monoclinic ZrO2 (P21/c, no. 14), (010) surface, 5.2 Å film | PBE | calculated Eg 2.12 eV [measured: bulk ZrO2 (P21/c): band gap 5.5 eV]